Calculated properties

MACE-MPA-0 (machine-learned potential) predicts that ZrNbMoN₃ (space group P2₁/m) (under uniaxial strain of +2% in the [001] direction, other dimensions fixed) (remark: doubtful: it relaxed to a cell whose proportions differ from the given one's by over 8%) has a strain energy of 5.765 meV atom⁻¹ and a σ_uniaxial (tensile > 0) of 8.123 GPa.
PBE+D3(BJ) predicts that CaF2 (space group Pnma) has a ΔH_f of -4.25 eV/atom. In experiments on CaF2 (Fm-3m), the formation enthalpy is -290.3 kcal/mol.
rev-vdW-DF2 predicts that MoO2Br2 (space group Cc) (+1.5% shear strain between [001] and [010]) has an average distance from each atom to its closest neighbor of 2.039 Å, a minimum first-shell coordination distance d_min of Mo of 1.742 Å and a first-shell Mo bond distance (max.) of 1.765 Å.
WC gives PtHgIn (space group P3m1) a near-Fermi-level density of states (DOS, window half-width ≈ 0.2 eV) of 0.389 states/eV per atom.
DFT (PBEsol) gives GeSi₃C₃Sn (space group Cm) ((001) biaxial strain, ε = +1.5%) a near-Fermi-level density of states (DOS, window half-width ≈ 0.2 eV) of 0.120 states/eV per atom, a strain energy of 5.163 meV atom⁻¹ and a direction-averaged in-plane stress σ_ip (positive for tension) of 3.776 GPa.
DFT (PBEsol) gives ordered LiTa₀.₅Nb₀.₅O₃ (space group I4mm) ((001) biaxial strain, ε = +1.5%) a relative change in the (001) interplanar spacing of -1.214 %.
B3PW91 gives CsCl-type cesium fluoride (space group Pm-3m) a computed minimum direct energy gap of 8.486 eV.
GW (G0W0 from PBEsol) gives BiSbSeTe₂ (space group R3m) ((0001) biaxial strain, ε = +1.5%) (remark: doubtful: the gap is so narrow that the bands may be crossed or inverted) a computed minimum direct energy gap of 0.036 eV.
DFT-LDA gives an isolated sheet of CaSnO₂ an ionization potential (IP) of 4.08 eV.
DFT (PBEsol) predicts that lanthanum ferrite (space group R-3c) (ferromagnetic (0001) planes stacked antiferromagnetically) has a lattice constant a of 5.551 Å, a lattice constant c of 13.27 Å, a calculated density of 6.832 g/cm³ and an average distance from each atom to its closest neighbor of 2.065 Å. In the lab, LaFeO3 (orthorhombic perovskite, Pbnm setting, Pnma) shows a density of 6.656 g/cm³ (X-ray density).
DFT (PBE) predicts that NiCu₃ (space group Pmmm) ((001) biaxial strain, ε = -1.2%) has a mean carrier speed at the Fermi energy of 4.969 10⁵ m/s, a strain energy of 2.747 meV atom⁻¹ and a direction-averaged in-plane stress σ_ip (positive for tension) of -3.022 GPa.
DFT (PBE) predicts that TaSi5C6 (space group P3m1) has a volume of 11.1 Å³/atom.
PBE+U predicts that orthorhombic perovskite DyNiO₃ has a ΔH_f of -2.52 eV/atom.
r2SCAN meta-GGA predicts that ordered Sr₀.₅Ca₀.₅RuO₃ (space group I-42m) ((001) biaxial strain, ε = -1.6%) has a spin polarisation in the vicinity of the Fermi level of -93.76 %, a max. atomic spin moment m_s of 1.427 Bohr magnetons, a strain energy of 6.740 meV atom⁻¹ and a direction-averaged in-plane stress σ_ip (positive for tension) of -5.447 GPa.
WC predicts that Fe3Co3Ni2 (space group Pmmm) has a near-Fermi-level density of states (DOS, window half-width ≈ 0.2 eV) of 1.024 states/eV per atom, a spin polarisation in the vicinity of the Fermi level of -37.48 % and a max. atomic spin moment m_s of 2.570 Bohr magnetons.
DFT (PBEsol) predicts that ordered Cd₀.₅Zn₀.₅S₀.₂Te₀.₈ (space group Cm) ((100) biaxial strain, ε = +2%) has a volume of 29.8 Å³/atom.
DFT (PBEsol) gives InAlSb2 (space group P3m1) (P3m1 order with 33% unlike pairs) a lattice constant a of 4.486 Å, a lattice constant c of 21.96 Å, a calculated density of 5.017 g/cm³ and an average distance from each atom to its closest neighbor of 2.714 Å.
DFT (PBEsol) gives Hg₃SeTe₂ (space group P3m1) (remark: without LO-TO splitting) an ω_max(Γ) of 161 cm⁻¹.
SevenNet-l3i5 (machine-learned potential) gives rock-salt SnTe (space group Fm-3m) a volume of 33.0 Å³/atom. As measured, it has a volume of 31.11 Å³/atom (diffraction).
PBE+D3 gives calcite calcium carbonate a volume of 12.5 Å³/atom. In experiments on it, the volume is 12.27 Å³/atom (diffraction).
PET-OMat-S (machine-learned potential) predicts that Ru₆MoSi₆ (space group P6/mmm) has a min. optical phonon freq. at Γ (imag. as negative) of -162.0 cm⁻¹.
DFT (PBE) predicts that Pd6GeSi2 (space group P-6) (at 9 GPa) has a near-Fermi-level density of states (DOS, window half-width ≈ 0.2 eV) of 0.230 states/eV per atom.
DFT-LDA gives GeSn₂N₄ (space group P2₁/m) (under uniaxial strain of +3% in the [001] direction, other dimensions fixed) a computed minimum direct energy gap of 0.242 eV.
HSE06@PBE gives ordered CdS₀.₅Se₀.₅ (space group P3m1) (uniaxially strained by -1.5% along [0001]) a computed minimum direct energy gap of 1.531 eV.